According to DFT (PBEsol), MgCdZnTe3 [P1] (remark: without LO-TO splitting) has a top zone-centre optical mode of 255 cm⁻¹.

At the DFT (PBEsol) level, V2MoN3 [R32] shows an average volume per atom of 8.9 A^3/atom.

According to r2SCAN meta-GGA, NaS [P-1] has a cell length a of 4.518 Å, a b of 4.924 Å, a lattice constant c of 5.425 Å, a density of 1.882 g cm⁻³ and a mean nearest-neighbour (NN) spacing of 2.463 Å. Measurements on NaS (α, Na2O2 type, P-62m) find a density of 2.01 g/cm³.

According to BEEF-vdW, hcp Pt [P63/mmc] has an average volume per atom of 16.1 A^3/atom. When Pt (Fm-3m) is measured, the volume is 15.08 Å³/atom (diffraction).

At the HSEsol level, NaSrZnBi [F-43m] (in the NaSrHgBi lattice) shows a theoretical band gap of 0.40 eV.

At the DFT-LDA level, Rb2SnH6 [P-3m1] shows a m_h* (harmonic average over directions) of 0.772 mₑ.

At the PET-MAD-S 1.6 (machine-learned potential) level, chalcopyrite CuInS2 [I-42d] (-3% biaxial strain in the (100) plane) (remark: without LO-TO splitting) shows a top zone-centre optical mode of 325 cm⁻¹. As measured, unstrained CuInS2 (I-42d) has a highest zone-centre phonon of 328 cm⁻¹ (infrared spectroscopy).

At the r2SCAN meta-GGA level, Ti6Nb4CoPd [I4/mmm] shows a formation enthalpy of -0.09 eV/atom.

At the EAM (force field) level, WFe4 [Fmmm] shows a highest zone-center phonon frequency of the computed cell of 306.2 cm⁻¹.

At the rVV10 level, W2TiMoTe8 [P-6m2] (uniaxially strained by +1.5% along [11-20]) shows a density of electronic states g(E) within roughly 0.4 eV on either side of the Fermi level of 0.301 states/eV per atom, a strain energy per atom of 1.562 meV atom⁻¹ and a stress along the uniaxial loading direction (positive for tension) of 1.270 GPa.

According to DFT (PBEsol), CaRuNiO6 [P312] has a shear sound speed (polycrystalline) of 2.990 km s⁻¹ and a Debye temperature Θ_D from the average sound velocity of 438.6 K.

At the DFT (PBEsol) level, LuGa4AlP6 [P3m1] shows a formation enthalpy of -0.48 eV/atom.

At the HSE03 level, Cu2FeI4 [I-42m] shows a theoretical band gap of 2.35 eV.

According to r2SCAN meta-GGA, RbAgO2 [C2/c] has a formation enthalpy of -0.75 eV/atom.

At the DFT (PBEsol) level, MgIn2PbCl6 [R3] shows an average volume per atom of 28.3 A^3/atom.

According to r2SCAN+D3(BJ), CuCl3 [C2/m] (uniaxially strained by -2.4% along [001]) has an average volume per atom of 21.3 A^3/atom.